Computed values

MoW3 [Immm]
functional: rev-vdW-DF2
average volume per atom: 16 Å^3/atom

V8Ir [I4/mmm]
functional: HSEsol
average volume per atom: 13 Å^3/atom

chalcopyrite ZnSiAs2 [I-42d], at 6 GPa
functional: PET-MAD-S 1.6 (machine-learned potential)
average volume per atom: 20 Å^3/atom

GaIn2Sb3 [No. 156]
functional: PBEsol
single-crystal elastic constant C33: 86.49 GPa
single-crystal elastic constant C44: 20.40 GPa
Poisson's ratio (Hill): 0.284
H_V (empirical estimate): 3.425 GPa
polycrystalline longitudinal elastic wave velocity v_l: 3.651 km/s
polycrystalline shear wave velocity: 2.005 km/s

copper(I) tetracyanoborate (CuBC4N4) [No. 215], +2.4% equibiaxial strain in (111)
functional: r2SCAN
E_strain: 3.370 meV atom⁻¹
average in-plane stress (tensile positive): 1.575 GPa

O12WY6 [No. 148]
functional: PBEsol
remark: without LO-TO splitting
maximum zone-center phonon frequency (no LO-TO splitting): 782 1/cm

LiNbOsSn [No. 216]
functional: N12-SX
calculated VBM–CBM gap: 1.0 eV

MoNb2Ru [No. 225]
functional: PET-OMAD-S (machine-learned potential)
formation energy per atom: -0.2 eV atom⁻¹

hcp Cd [P63/mmc], at 6 GPa
functional: r2SCAN
remark: doubtful: the k-mesh, or the interpolation on it, may be too coarse
resistivity ρ at 300 K: 7 uOhm cm
measured: Cd (P63/mmc) at ambient pressure: resistivity 7.27 μΩ cm (295 K, handbook value)

HfIrMoZr [No. 99]
functional: HSE06
lowest Γ-point phonon frequency excluding acoustic modes (imaginary reported as negative): 96.44 1/cm

HfNbN2 [Pmma]
functional: r2SCAN
formation energy per atom: -1.5 eV atom⁻¹

Co2MoTaW2 [No. 42], lattice fixed to that of TaNb2MoCo2
functional: r2SCAN
average nearest-neighbor distance: 2.541 Å
⟨d_NN⟩ (W site, 15-fold coordination): 2.948 Å

FH3La4Se2Te2 [No. 8]
functional: HSE06
formation energy per atom: -2.0 eV atom⁻¹

AlBP2 [No. 156], under 1.5 GPa
functional: PBEsol
average volume per atom: 16 Å^3/atom

B5N4P [I-4]
functional: PET-OMAD-S (machine-learned potential)
remark: without LO-TO splitting
maximum zone-center phonon frequency (no LO-TO splitting): 1082 1/cm

titanium(IV) carbide (TiC) [No. 187]
functional: PBEsol+DMFT
calculated VBM–CBM gap: 0.0 eV

LiAgSO4 [I-4]
functional: TM
electron effective mass: 0.60 m_0

MoPt2-type Pt2V [No. 71], (010)-plane biaxial strain: -2.25%, cell clamped out of plane
functional: PET-OMAD-S (machine-learned potential)
remark: without LO-TO splitting
maximum zone-center phonon frequency (no LO-TO splitting): 263 1/cm

Ga3AlP2As2 [Fmm2], +5.4% shear strain between [010] and [001]
functional: HSE06
calculated VBM–CBM gap: 1.6 eV

Ca3PbS4 [P4/mmm], at 4 GPa
functional: r2SCAN
remark: without LO-TO splitting
maximum zone-center phonon frequency (no LO-TO splitting): 297 1/cm

HfFe4Pd [F-43m]
functional: MACE-MPA-0 (machine-learned potential)
bulk modulus: 192 GPa

Co2GeZn2 [No. 164], under uniaxial strain of -2.4% in the [11-20] direction
functional: PBEsol
D(E) averaged from about 0.2 eV below to about 0.2 eV above E_F: 0.622 states/eV per atom
E_strain: 4.070 meV atom⁻¹
uniaxial normal stress (compression negative): -3.967 GPa

gallium orthotantalate (GaTaO4) [No. 12]
functional: r2SCAN
ε_s: 13

IrRu3 [No. 25]
functional: OFR2
remark: doubtful: it includes the strain energy of another functional's geometry
formation energy per atom: 0.0 eV atom⁻¹